Formula & Symmetry & System & Theory & Volume [Å^3/atom] & expt. \\
\hline
Zn$_2$HgAsI$_3$ & Pm, no. 6 & biaxially strained by +2.4% in the (010) plane & r2SCAN meta-GGA & 36.2 & - \\
NbS$_2$ & C2/m, no. 12 & - & DFT-LDA & 17.8 & - \\
ordered Mo$_{0.75}$W$_{0.25}$O$_3$ & Cm, no. 8 & at 2 gigapascals & DFT (PBEsol) & 13.8 & - \\
Ti$_4$Fe & I4/m, no. 87 & at 12 gigapascals & rev-vdW-DF2 & 13.9 & - \\
Pb4ZnS3Se2 & I4mm & - & DFT-LDA & 24.0 & - \\
VIrCo & P63/mmc & -1.5% biaxial strain in the (0001) plane & HSE06 hybrid DFT & 11.8 & - \\
MgGaAlSeS$_2$Te & P1, no. 1 & - & r²SCAN+SOC & 25.6 & - \\
Co$_3$Al$_2$Ge$_2$ & Immm, no. 71 & - & CHGNet 0.3.0 (machine-learned potential) & 13.0 & - \\
Hf$_6$Mo$_3$Tl$_2$In & Cmmm, no. 65 & - & r2SCAN meta-GGA & 20.1 & - \\
AgInSeTe & I2$_1$2$_1$2$_1$, no. 24 & - & SevenNet-0 (machine-learned potential) & 32.1 & - \\
CaMg$_2$Ga$_2$N$_4$ & Cm, no. 8 & - & PBEsol+D3 & 12.4 & - \\
B2 ScRu & Pm$\bar{3}$m, no. 221 & - & vdW-DF3-opt2 & 16.1 & volume = 16.43 Å³/atom (diffraction) \\
LiCaN & P4$_2$/mmc, no. 131 & - & PBEsol+D3(BJ) & 14.5 & - \\
Y$_2$IrSi & Amm2, no. 38 & - & rev-vdW-DF2 & 21.7 & - \\
Bi$_2$S$_3$ & R$\bar{3}$c, no. 167 & - & rSCAN & 27.7 & Bi2S3 (Pnma): volume = 25.11 Å³/atom (diffraction) \\
K$_2$Ba$_2$AsP & P$\bar{4}$m2, no. 115 & - & DFT (PBEsol) & 36.9 & - \\
SrCaNI & P$\bar{3}$m1, no. 164 & - & PET-MAD-S 1.6 (machine-learned potential) & 24.8 & - \\
CaAsN & P21/m & - & PET-OMAD-S (machine-learned potential) & 18.0 & - \\
LiZnGe & F$\bar{4}$3m, no. 216 & - & HSE06 hybrid DFT & 16.6 & LiZnGe (P-6m2): volume = 16.49 Å³/atom (diffraction) \\
ScNi$_4$Cu & F$\bar{4}$3m, no. 216 & at 6 gigapascals & HSE06 hybrid DFT & 11.9 & - \\
OsB & Immm, no. 71 & - & PET-MAD-S 1.6 (machine-learned potential) & 10.5 & - \\
LaY5Cl6 & Cm & - & r²SCAN+D3(BJ) & 28.7 & - \\
ScPdZnSn & F$\bar{4}$3m, no. 216 & - & DFT (PBEsol) & 17.4 & - \\
V$_2$Mo & I4/mmm, no. 139 & - & r²SCAN+SOC & 13.9 & - \\
RbBiS$_2$ & R$\bar{3}$m, no. 166 & - & rSCAN & 28.8 & - \\
InGaAlAs3 & P3m1 & -1.5% uniaxial strain along [0001] & PET-MAD-S 1.6+D3(BJ) (machine-learned potential) & 24.1 & - \\
Mg2NbN3 & C2/m & - & DFT (PBEsol) & 10.3 & - \\
YHfRu$_2$ & P4/mmm, no. 123 & - & DFT (PBEsol) & 17.7 & - \\
Sn$_4$S$_5$ & I4/m, no. 87 & - & r2SCAN meta-GGA & 24.5 & - \\
SnSi3 & P3m1 & - & GFN1-xTB (tight binding) & 24.2 & - \\
ZnP$_2$ & P6$_3$/mmc, no. 194 & - & DFT-LDA & 15.1 & ZnP2 (P41212): volume = 19.99 Å³/atom (diffraction) \\
LiSr$_2$AgO$_4$ & P4/mmm, no. 123 & uniaxially strained by +3% along [001] & DFT (PBEsol) & 14.0 & - \\